Simulation summary

PBE+D3(BJ) predicts that a two-dimensional (2D) nanosheet of monoclinic ordered Hf0.5Zr0.5S2 (space group C2/m, monoclinic) (1L) has a ⟨dNN⟩ of 2.546 Å, an out-of-plane distance between the outermost atoms of 2.933 Å, a unit-cell parameter a of 3.632 Å and a b of 12.56 Å.
GGA-PBE gives a Ti_Nb^{×} center in rhombohedral C2NbTi (space group R-3m, rhombohedral) (28-atom host supercell) a density of states within about 0.4 eV of the Fermi energy of 0.304 states/eV per atom.
BLYP gives rhombohedral yttrium monoaluminate (space group R-3c, rhombohedral) an atomic volume of 10.8 Å3/atom. Experimentally, YAlO3 (P63/mmc) has a volume of 12.34 Å³/atom (diffraction).
HSE06@PBE predicts that a sheet of HAlO2 (space group Cmc21) (2 layers) has a valence band maximum below the vacuum level of 7.05 eV.
LDA predicts that orthorhombic ordered Hf0.5Ti0.5O2 (space group Pmc21, orthorhombic) has a calculated maximum gap around the Fermi energy of 2.693 eV and a calculated energy of the lowest unoccupied state relative to the highest occupied state of 2.693 eV. In the lab, Hf0.5Ti0.5O2 (orthorhombic, Pbcn) shows an optical gap of 3.42 eV (film, as deposited, indirect allowed transition, XPS Hf:Ti 0.48:0.52, optical absorption).
RPBE gives a (111)-oriented film of elemental rhodium (roughly 11 Å in thickness, outermost Rh sites occupied by Ni) a density of states within about 0.2 eV of the Fermi energy of 1.846 states/eV per atom, a DOS spin polarization near EF of -23.93 % and a maximum site-projected spin moment of 0.776 Bohr magnetons.
GGA-PBEsol gives the (100) facet of monoclinic ordered Sc0.6Al0.4N (space group C2/m, monoclinic) (17.6 Å thick film) a valence band maximum below the vacuum level of 4.05 eV.
r2SCAN+D3(BJ) predicts that a two-dimensional (2D) nanosheet of rhombohedral Sb2Se2Te (space group R-3m, rhombohedral) (1L) has a formation enthalpy of -0.14 eV per atom.
GGA-PBE gives Bi substituting for Cd in CdHg2ZnTe4 (space group I-4) (1 in 4) (remark: doubtful: it includes the strain energy of another functional's geometry) a substitution energy E_sub of 1.56 eV.
SCAN gives trigonal C4Si3Ti (space group P3m1, trigonal) a calculated maximum gap around the Fermi energy of 1.334 eV and a calculated energy of the lowest unoccupied state relative to the highest occupied state of 1.334 eV.
GGA-PBE predicts that a (001)-oriented film of manganese ditelluride (ca. 8 Å thick) has an electron work function of 4.89 eV.
LDA predicts that ScInN2 (space group R-3m) has a calculated maximum gap around the Fermi energy of 1.784 eV and a calculated energy of the lowest unoccupied state relative to the highest occupied state of 1.784 eV.
GGA-PBEsol predicts that a Se_S center in monoclinic strontium sulphite (space group P21/m, monoclinic) (1 in every 6 substituted) has a unit-cell parameter a of 4.413 Å, a b of 5.279 Å, a c-axis lattice parameter of 6.304 Å, an average nearest-neighbor distance at the 3-coordinate dopant site of 1.709 Å and a change in average atomic volume of 1.414 %.
GGA-PBE predicts that a S_C center in rhombohedral CHfNZr (space group R3m, rhombohedral) (1 in every 7 substituted) (remark: doubtful: it includes the strain energy of another functional's geometry) has a substitution energy E_sub of 0.39 eV.
LDA gives a Ge_Ga center in tetragonal ordered AgIn0.5Ga0.5Te2 (space group I-4, tetragonal) (1 in every 4 substituted) a unit-cell parameter a of 6.336 Å, a c-axis lattice parameter of 12.26 Å, an average nearest-neighbor distance at the 4-coordinate dopant site of 2.705 Å and a change in average atomic volume of 0.844 %.
rVV10 gives a S_Te center in monoclinic ordered Hf0.5Zr0.5SeTe (space group P2/m, monoclinic) (1 in every 8 substituted) a substitution energy E_sub of -1.32 eV.